{"compound": "Sr2MgZnF8", "space_group": "P4/mmm", "system": "1 + 1 superlattice", "method": "PBEsol", "mean electron mass [electron masses]": 0.61}
{"compound": "millerite (NiS)", "space_group": "R3m", "method": "PET-OMat-S (machine-learned potential)", "energy of formation [eV per atom]": -0.4, "lab value": "formation enthalpy = -82 kJ/mol (millerite, 298.15 K)"}
{"compound": "GaBIn2P4", "space_group": "P-4m2", "system": "1 + 1 superlattice", "method": "HSE06@PBE", "calculated band gap [eV]": 1.1}
{"compound": "TaWS₂Se₂", "space_group": "Pm", "method": "PBE+D3(BJ)", "density of states within about 0.4 eV of the Fermi level [states/eV per atom]": 0.424}
{"compound": "Ba3NBi", "space_group": "P63/mmc", "method": "PBE", "lattice constant a [Å]": 7.765, "lattice constant c [Å]": 6.800, "density [g/cm³]": 5.938, "mean distance to the nearest neighbour [Å]": 2.952, "mean distance from N to its 6 nearest neighbours [Å]": 2.719, "lab value": "a = 7.611, c = 6.679 Å (2H, BaNiO3 type)"}
{"compound": "SiGeS₄", "space_group": "Pbcm", "system": "2 + 2 superlattice", "method": "HSE06@PBE", "calculated band gap [eV]": 3.2}
{"compound": "tantalum hafnium vanadium carbide (TaHfVC₂)", "space_group": "R3m", "method": "r2SCAN", "remark": "doubtful", "density of states within about 0.4 eV of the Fermi level [states/eV per atom]": 0.354}
{"compound": "Janus SnSSe", "space_group": "P3m1", "method": "HSE06", "calculated band gap [eV]": 1.5, "lab value": "SnSSe (alloy, P-3m1): band gap = 1.59 eV (nanostructure, diffuse reflectance)"}
{"compound": "yttrium aluminum oxide (YAlO₃)", "space_group": "R3̄c", "method": "r2SCAN", "mean electron mass [electron masses]": 1.06}
{"compound": "Cd₂Zn₂Se₂TeS", "space_group": "P3m1", "system": "2 + 2 superlattice", "method": "MACE-MPA-0+D3(BJ) (machine-learned potential)", "energy of formation [eV per atom]": -0.6}
{"compound": "In3GaSe2S2", "space_group": "P3m1", "method": "LDA", "remark": "doubtful: it includes the strain energy of another functional's geometry", "energy of formation [eV per atom]": -0.6}
{"compound": "PtSeTe", "space_group": "P3m1", "method": "PBEsol", "energy of formation [eV per atom]": -0.4}